Computed values

According to vdW-DF3-opt2, orthorhombic Mg$_3$WN$_3$ [Cmcm, orthorhombic] (remark: doubtful: it includes the strain energy of another functional's geometry) has a heat of formation of -0.78 eV/atom. At the MS-B86bl level, an Ir$_{Pt}$ center (next to 3 Pt and 3 Te) in mitrofanovite Pt$_3$Te$_4$ [R-3m, rhombohedral] (dopant: Ir, 16.7%) shows a density of states within about 0.4 eV of the Fermi energy of 0.381 states/eV per atom. At the GGA-PBEsol level, the (11-20) face of trigonal RbNiInCl6 [P312, no. 149] (6.3-Å-thick slab) shows a highest spin magnetic moment among all atomic sites of 1.440 μ_B. At the SevenNet-l3i5 (machine-learned potential) level, rhombohedral Ba$_3$La$_4$O$_9$ [R3, rhombohedral] shows a mean atomic volume of 20.1 Å3/atom. At the GGA-PBEsol level, the (001) surface of Hf2O [Pnnm] (7.9 Å film) shows a specific surface energy of 2.06 J m⁻². In experiments on SrAl4O7 (C2/c), the optical gap is 5.11 eV (powder, doped with 15% Dy3+, combustion synthesis, UV absorption). At the rev-vdW-DF2 level, a H$_{O}$ center (site 1 of 4) in monoclinic strontium dialuminate (SrAl$_4$O$_7$) [C2/c, monoclinic] (substitution level 1/28) shows a theoretical widest band gap in the vicinity of the Fermi level of 4.262 eV and a theoretical occupied-unoccupied gap of 0.000 eV. Experiment gives undoped CsCdBr3 (P63/mmc) an optical gap of 4.1 eV (experimental value quoted from earlier work). At the GGA-PBEsol level, a neutral Cd vacancy in CsCdBr3 [P63/mmc] (30-atom cell) (remark: doubtful: the moment doesn't fit the electron count, so bands are partly filled on this k-mesh) shows a theoretical widest band gap in the vicinity of the Fermi level of 2.965 eV and a theoretical occupied-unoccupied gap of 0.000 eV. At the GGA-PBEsol level, a (110)-oriented surface of orthorhombic FeCoNi$_3$ [Cmcm, orthorhombic] (13.8 Å thick) shows a specific surface energy of 3.02 J m⁻². At the AK13 level, Co substituting for Sn in rock-salt SnSe [Fm-3m] (3.7% Co) (remark: doubtful: the moment doesn't fit the electron count, so bands are partly filled on this k-mesh) shows a theoretical occupied-unoccupied gap of 0.000 eV. According to r²SCAN+D3(BJ), a V$_{Te}$[0] center (site 4 of 7) in trigonal Zr$_3$TiSeTe$_7$ [P3m1, trigonal] (relative to the pure elements, supercell of 36 atoms) has an E$_f$ of 2.84 eV. According to SCAN+rVV10, CuGaTe2 [P3m1] (remark: doubtful: the average over energy may be far from the value at the Fermi level itself, and can even change the other way) has a density of states within about 0.4 eV of the Fermi energy of 0.237 states/eV per atom. According to GGA-PBEsol, a (10-10)-oriented surface of hexagonal TiCrAs [P-62m, hexagonal] (22.7 Å thick) has a net spin moment of 0.14 μB per atom. According to r²SCAN+rVV10, a Zn$_{Co}$ center (site 1 of 6) in trigonal Co$_6$Ni$_7$Cu [P3m1, trigonal] (dopant: Zn, 16.7%) has a density of states within about 0.4 eV of the Fermi energy of 0.846 states/eV per atom, a spin polarization around the Fermi energy of -62.88 %, a total spin magnetic moment of the cell of 13.5 μ_B and a highest spin magnetic moment among all atomic sites of 1.988 μ_B. At the HSE06 level, the (0001) surface of EuHg3 [P63/mmc] (10.1 Å film) (remark: not the ground state; doubtful: it includes the strain energy of another functional's geometry) shows a specific surface energy of 0.41 J m⁻². At the GGA-PBEsol level, a (010)-oriented surface of monoclinic LaCoC [P2$_1$/c, monoclinic] (12.5 Å thick) shows a workfunction of 2.60 eV. At the r²SCAN+D3(BJ)+SOC level, MgPd5Zn2 [I4/mmm] shows a density of states within about 0.2 eV of the Fermi energy of 0.208 states/eV per atom.